Computed values

Within MACE-MPA-0 (machine-learned potential), Hf2Rh3RuZr2 in Cm is found to have a volume of 18 Å³/atom.
Within PET-OMAD-S+D3(BJ) (machine-learned potential), GaIn5Se6 in Cm (+1% biaxial strain in the (001) plane) is found to have a volume of 27 Å³/atom.
Within PBEsol, Hf3FeIr2 in P4/mmm (+2.4% biaxial strain in the (001) plane) is found to have a volume of 17 Å³/atom.
Within HSE06, Cu2Si2Zn in C2/m (+2% biaxial strain in the (001) plane) is found to have a volume of 15 Å³/atom.
EuCo4P3 in P4/mmm (-2% biaxial strain in the (001) plane) was studied in HSE06, where its volume equals 13 Å³/atom.
AlNi4Ru3 in Pmmm (+0.75% biaxial strain in the (001) plane) was studied in PBEsol, where its volume equals 12 Å³/atom.
In4PbPd6Sn in C2/m was studied in HISS, where its volume equals 18 Å³/atom.
Within PBEsol, stannite CZSiS in I-42m (+0.8% biaxial strain in the (110) plane) is found to have a volume of 18 Å³/atom. Measurements on unstrained Cu2ZnSiS4 (Pmn21) find a volume of 18.26 Å³/atom (296 K, diffraction).
NaSe4Ti in P21/c (+2% biaxial strain in the (010) plane) was studied in LDA, where its volume equals 23 Å³/atom. Measurements on unstrained NaSe4Ti (P21/c) find a volume of 23.86 Å³/atom (diffraction).
AgIn3Ir2Y3 in P-62m was studied in optB88-vdW, where its volume equals 22 Å³/atom.
BIn4PSb4 in R3m was studied in PBEsol, where its volume equals 30 Å³/atom.
N6Ti3W in Cmc21 was studied in PBEsol, where its volume equals 11 Å³/atom.
Within r2SCAN, Cd2Hg3S2Te3 in Imm2 (at 1.5 GPa) is found to have a volume of 25 Å³/atom.
fcc Ir in Fm-3m (+3% biaxial strain in the (110) plane) was studied in LDA, where its volume equals 14 Å³/atom. Measurements on unstrained Ir (Fm-3m) find a volume of 14.15 Å³/atom (diffraction).
Within r2SCAN, AuO2Y in P63/mmc is found to have a volume of 17 Å³/atom.
Within PET-OMat-S (machine-learned potential), CrIr6Mo in P4/mmm is found to have a volume of 14 Å³/atom.
Zr4In2AlGa in Cmmm (+1% biaxial strain in the (001) plane) was studied in HSE06, where its volume equals 21 Å³/atom.
Within r2SCAN, F6LiOs in R-3 (remark: doubtful: two programs disagree under PBEsol) is found to have a volume of 12 Å³/atom.
BePbSn2As4 in I-4 was studied in PET-MAD-S 1.6 (machine-learned potential), where its volume equals 27 Å³/atom.
Within r2SCAN+D3(BJ), OS2Sc2 in P4/nmm is found to have a volume of 17 Å³/atom.
Co3Fe3Pd2 in P3m1 was studied in MACE-MPA-0 (machine-learned potential), where its volume equals 13 Å³/atom.
GeHfTi in P4/nmm was studied in PET-MAD-S 1.6 (machine-learned potential), where its volume equals 18 Å³/atom.
Within LAK, Ge7Si2C3 in P3m1 is found to have a volume of 17 Å³/atom.
Ag2GeS2Se2Sr in P1 (P1 order with 56% unlike pairs) was studied in PBEsol, where its volume equals 23 Å³/atom.